Pt2TiO6 (C2/m, #12)
functional: r²SCAN
volume: 11.2 Å³/atom

SiSe (Cmc21)
functional: r2SCAN+D4
volume: 22.3 Å³/atom

AgZn2InSe4 (I-4, #82)
functional: r2SCAN+rVV10
volume: 24.8 Å³/atom

AgSn3 (Pmmm, #47)
functional: r²SCAN
volume: 24.8 Å³/atom

Bi8SiF6 (P422)
functional: r²SCAN
volume: 25.7 Å³/atom

PtGeSe (P213, #198)
functional: r2SCAN+rVV10
volume: 18.4 Å³/atom
experimental value: PtGeSe (Pca21): volume = 18.24 Å³/atom (diffraction)

Na4Al4Si19 (I-43m)
functional: r²SCAN
volume: 20.4 Å³/atom

Ta2FeNi4 (C2/m, #12)
functional: r²SCAN
volume: 12.5 Å³/atom